Simulation summary

monoclinic WNb$_3$S$_7$Te in Pm, #6, -1.2% (001) biaxial strain
functional: rev-vdW-DF2
mean atomic volume: 19.6 Å^3/atom

cubic Mn$_2$CoGe in F$\bar{4}$3m, #216
functional: rev-vdW-DF2+SOC
remark: doubtful
magnetic moment per atom: 0.75 Bohr magnetons per atom
experiment: saturation moment per atom 0.7475 μB (polycrystal, 5 K, SQUID)

CrRhF6 in P-31c
functional: GAM
magnetic moment per atom: 0.38 Bohr magnetons per atom

In3AsSb2 in P-3m1, -0.8% uniaxial strain along [0001]
functional: DFT-PBEsol
mean atomic volume: 25.8 Å^3/atom

tetragonal MgSn$_4$S$_5$ in I4/m, #87
functional: DFT (r2SCAN)
remark: doubtful
reciprocal of the direction-averaged inverse hole effective mass: 0.441 mₑ

MgVCl6 in R-3
functional: DFT (r2SCAN)
density of electronic states g(E) within roughly 0.2 eV on either side of the Fermi level: 0.547 states/eV per atom
spin polarization near the Fermi level: 100 %
largest on-site spin moment: 1.188 μ_B

cubic NaAgMnH$_6$ in F$\bar{4}$3m, #216
functional: rSCAN
electron band mass: 1.15 mₑ

orthorhombic Al$_2$NAs in Pmma, #51, with the lattice vectors of Al$_2$NP
functional: HSE06+D3
theoretical bandgap: 0.76 eV